First-principles data

Compound; Symmetry; System; experiment; Functional; ΔEf [eV per atom]
K₂NiSiSe₄; P1, triclinic; -; -; r²SCAN+rVV10; -0.80
MgNiTc2O6; R-3; -; -; r²SCAN+U; -1.90
YNiP; P6₃/mmc, hexagonal; -; -; DFT-r2SCAN; -1.33
cubic double perovskite Ba₂ScOsO₆; -; -; -; DFT-r2SCAN; -2.80
Cs₂PtBi₂; Cmcm, orthorhombic; -; -; DFT-PBE; -0.38
KLuMo2O8; P-3m1; -; -; DFT-r2SCAN; -2.60
NaSrP; P63/mmc; -; -; LAK; -0.88
Ca₃Cu₄Si; Cmcm, orthorhombic; -; -; DFT-r2SCAN; -0.22
BaHg2Bi2; P4/nmm; -; -; DFT-r2SCAN; -0.40
ordered Cs₀.₅Rb₀.₅FeO₂; I4̄, tetragonal; -; -; DFT-r2SCAN; -1.78
V₃AuN; Pm3̄m, cubic; -; -; DFT-r2SCAN; -0.73
KSrSbF₆; P3, trigonal; -; -; DFT-r2SCAN; -3.21
TlAgTe; P4/nmm, tetragonal; -; TlAgTe (Pnma): formation enthalpy -63.59 kJ/mol, or -0.2197 eV/atom (298 K, EMF); r²SCAN+rVV10; -0.23
LuAl₃(BO₃)₄; R32, rhombohedral; -; -; DFT-r2SCAN; -3.07
B₃₆O₅; Cm, monoclinic; -; -; DFT-r2SCAN; -0.62
calcium peroxide (CaO₂); Cmce, orthorhombic; no spin; CaO2 (I4/mmm): formation enthalpy -654.82 kJ/mol (298 K); DFT-r2SCAN; -2.13